Computed values

ordered Hf0.25Ti0.75O2 [Cmmm]
functional: DFT-HSE06
calculated band gap Eg: 3.45 eV

Hf2Sn2S7Te [Cm]
functional: rev-vdW-DF2
E_form: -0.98 eV per atom

RuFeCTe [Pmn21]
functional: DFT-PBEsol
magnetization M: 0.00 μB/atom

Ag2CuHgAs2S6 [P1]
functional: PET-OMat-S (machine-learned potential)
VRH shear modulus G: 14.26 GPa
Young's modulus (Voigt–Reuss–Hill average): 37.29 GPa
Poisson's ratio (Voigt–Reuss–Hill average): 0.308
speed of sound (longitudinal, polycrystalline): 3.178 km/s
speed of sound (shear waves, polycrystal): 1.675 km/s
θD^el: 197.8 K

Mg3SSe2 [P3m1], -1% uniaxial strain along [11-20]
functional: GW (G0W0@PBE)
calculated band gap Eg: 3.85 eV

zinc-blende CrSb [F-43m]
functional: MS2
magnetization M: 1.50 μB/atom

BiAsO4 (bismuth(III) arsenate) [I-4]
functional: DFT-PBEsol
atomic volume: 23.6 Å^3/atom
experimental value: BiAsO4 (P21/c): volume = 13.35 Å³/atom (diffraction)

GeSc4Te7 [P-3m1]
functional: rVV10
bulk modulus B: 33 GPa

Ru3PtNi3Ge4 [P3m1], -2.25% biaxial strain in the (0001) plane, other dimensions held
functional: DFT-r2SCAN
electronic DOS in a window of about ±0.4 eV centered on the Fermi energy: 0.631 states/eV per atom

Ga4As2N3Sb3 [Cm]
functional: DFT-PBEsol
E_form: 0.06 eV per atom

ordered CuGa0.5Al0.5O2 [P-3m1]
functional: DFT-r2SCAN
remark: doubtful
directionally averaged hole effective mass (harmonic mean): 5.226 m_0

LaZrTaO6 [P312]
functional: DFT-PBE
E_form: -3.30 eV per atom